Simulation summary

DFT-PBEsol run on Cu₂CdSiSSe₃ (space group Cm, monoclinic) finished: volume per atom = 21 Å^3/atom
SevenNet-0 (machine-learned potential) run on La₃SO₃ (space group R3̄, rhombohedral) finished: volume per atom = 21 Å^3/atom
DFT (r2SCAN) run on K₂LiSb (space group Cmcm, orthorhombic) finished: volume per atom = 36 Å^3/atom
DFT-PBEsol run on YbH₂O₂Cl (space group P2₁/m, monoclinic) finished: volume per atom = 11 Å^3/atom; vs measured: volume = 11.44 Å³/atom (141 K, diffraction)
SevenNet-0 (machine-learned potential) run on Fe₂PtPdSiGe (space group P4mm, tetragonal) finished: volume per atom = 13 Å^3/atom
DFT (r2SCAN) run on In₅GaP₄As₂ (space group Cm, monoclinic) finished: volume per atom = 26 Å^3/atom
DFT-PBEsol run on In₈Al₄P₆Sb₅As (space group Cm, monoclinic) finished: volume per atom = 27 Å^3/atom
DFT-PBEsol run on TaIrO₄ (space group C2/m, monoclinic) finished: volume per atom = 13 Å^3/atom
DFT (r2SCAN) run on TiCoAl (space group I4mm, tetragonal) finished: volume per atom = 13 Å^3/atom
DFT-PBEsol run on RuWNiCuAl4 (space group Fmm2) finished: volume per atom = 13 Å^3/atom
DFT-PBEsol run on La₂Sc₂Ge₂C (space group I4/mmm, tetragonal) finished: volume per atom = 22 Å^3/atom
DFT (r2SCAN) run on Ni₆InSn (space group P6̄m2, hexagonal) finished: volume per atom = 13 Å^3/atom
DFT-PBEsol run on CsLiCl₂ (space group P4/nmm, tetragonal) finished: volume per atom = 27 Å^3/atom
DFT (r2SCAN) run on TaRhCoZn (space group I-4m2) finished: volume per atom = 14 Å^3/atom
DFT-PBEsol run on Hf₂Mo₂C₃ (space group C2/m, monoclinic) finished: volume per atom = 12 Å^3/atom
SevenNet-l3i5 (machine-learned potential) run on ZrTiAg (space group P4/nmm, tetragonal) finished: volume per atom = 19 Å^3/atom
r2SCAN+SOC run on IrPt₂Al₄ (space group C2/m, monoclinic) finished: volume per atom = 15 Å^3/atom
optB88-vdW run on hexagonal tungsten disilicide (space group P6₂22, hexagonal) finished: volume per atom = 14 Å^3/atom; vs measured: WSi2 (I4/mmm): volume = 13.48 Å³/atom (diffraction)
hybrid DFT (HSE06) run on Ta₄TiWMo₁₀ (space group Cmmm, orthorhombic) finished: volume per atom = 16 Å^3/atom
PET-OMat-S (machine-learned potential) run on Cd₄S₃Se (space group Cm, monoclinic) finished: volume per atom = 27 Å^3/atom
DFT-PBEsol run on Nb₂W₂Mo₃ (space group C2/m, monoclinic) finished: volume per atom = 16 Å^3/atom
EAM (force field) run on Zr₅Fe₄Co (space group P4/mmm, tetragonal) finished: volume per atom = 16 Å^3/atom
MACE-MPA-0 (machine-learned potential) run on NiO (space group P42/mmc) finished: volume per atom = 11 Å^3/atom; vs measured: NiO (Fm-3m): volume = 9.11 Å³/atom (diffraction)
PET-MAD-S 1.6 (machine-learned potential) run on tungsten (space group Im3̄m, cubic) finished: volume per atom = 16 Å^3/atom; vs measured: volume = 15.85 Å³/atom (298 K, diffraction)